Computed values

Formula  Symmetry  System  measured  Theory  Result
AgZn2GaSe4  I-42m  (102) surface  -  r2SCAN+rVV10  VBM depth below vacuum 5.83 eV
Sr₂BiTaO₆  C2/m, #12  -  -  r2SCAN  B0 139 GPa
Hf₅TaFe₆  Cmmm, #65  -  -  r2SCAN  volume per atom 15.2 Å^3/atom
ScSbTe  Pnma, #62  gap: HSE06, wavelength: 589, thickness: 500  -  r2SCAN  computed Kane energy EP of the lowest direct interband transition 1.44 eV
Sr₂ZnS₃  Pnma, #62  -  -  r2SCAN  net magnetization 0.00 μB per atom
K₂Al₂Sb₂O₇  P-3m1, #164  -  -  HSE06  net magnetization 0.00 μB per atom
Sn₂Sb₂Te₅  P-3m1, #164  -  -  HSE06  computed minimum direct band gap 0.65 eV; density 6.18 g cm⁻³; energy above the convex hull of competing phases 4 meV per atom
NaCl-type YAs  -  -  formation enthalpy -324 kJ/mol (298 K, thermochemical tables)  PBEsol  heat of formation -1.59 eV/atom
Ca₃In₂O₆  Pmc2₁, #26  -  -  r2SCAN, Reuss's bound at 300 K  bulk modulus (Reuss bound) at room temperature calculated with r²SCAN 117.6 GPa
CaSc3AsSe3  Pm-3m  -  -  r2SCAN  B0 79 GPa
Ca₂Si₅N₈  Cc, #9  -  -  Boltzmann equation in the hybrid HSE06  κC/(κP + κC) at room temperature (phonon BTE, HSE06) 11.61 %; lattice thermal conductivity anisotropy ratio κ_max/κ_min at room temperature (BTE, HSE06) 1.63; lowest directional lattice thermal conductivity at room temperature from the Boltzmann transport equation with HSE06 4.40 W/(m·K); average phonon linewidth-to-frequency ratio at room temperature from the Boltzmann transport equation with HSE06 1.32 %; HSE06 lattice thermal conductivity κ_lat at room temperature, averaged over x, y and z 6.05 W/(m·K)
CuMgInTe₃  C222₁, #20  -  -  r2SCAN  volume per atom 31.5 Å^3/atom
Ba₃Ir₂O₉  R-3c, #167  j: 1.2, double counting: following, kelvin: 600  -  r2SCAN+DMFT at 600 K with J = 1.2 eV, paramagnetic  max. long-lived local moment mz (DMFT, PM phase) 2.16 μ_B; max. local √⟨m_z²⟩ (DMFT) 2.54 μ_B
Sb₃SiSe₆  R3, #146  -  -  r2SCAN  hyperbolic window width ΔE 0.00 eV; metric chroma (C*) 3; lightness in CIE L*a*b* colour space 72; a* (redness/greenness) 1; yellowness (b*) -3; minimum plasma frequency over polarization directions 1.88 eV
NiAsO₃  P-31m, #162  -  -  r2SCAN+U  density 4.80 g cm⁻³; energy above the convex hull of competing phases 89 meV per atom
K2Se5  P212121  -  -  a fit to the RPA's screening (on r2SCAN's bands)  reciprocal screening length 1.15 Å⁻¹
rock salt HoSe  Fm-3m, #225  -  -  PBEsol  intrinsic resistivity at 300 K 26.9 μΩ cm
CaSn₂O₅  Cmcm, #63  -  -  r2SCAN  density 5.20 g cm⁻³; energy above the convex hull of competing phases 96 meV per atom; cohesive energy 4.99 eV/atom
Ti₇W₈ (301) surface  P4₂/mnm, #136  -  -  r2SCAN  surface formation energy 2.81 J m-2
Rh2Pt7  P-31m  -  -  r2SCAN+rVV10  heat of formation -0.01 eV/atom
half-Heusler ScRhTe  -  -  -  AMSET (on HSE06's bands)  electron mobility in the photodiode 155.7 cm2/V·s; μp in the photodiode 378.1 cm2/V·s
Sr₂Pd₃Bi₅  Cmc2₁, #36  -  -  r2SCAN+rVV10  volume per atom 25.9 Å^3/atom
CaNiGe₂  Cmcm, #63  -  -  r2SCAN with the coupling to phonons  r2SCAN electronic specific heat coefficient γ, including any spin-orbit correction 5.68 mJ/(mol K²)
Fe₅SiB₂  I4/mcm, #140  -  -  r2SCAN  1/α at 30.4 nm (TDDFT) 23.5 nm; 1/α at 58.4 nm (TDDFT) 7.5 nm; 30.4 nm reflectivity calculated with time-dependent DFT 0.78 %; 58.4 nm reflectivity calculated with time-dependent DFT 24.3 %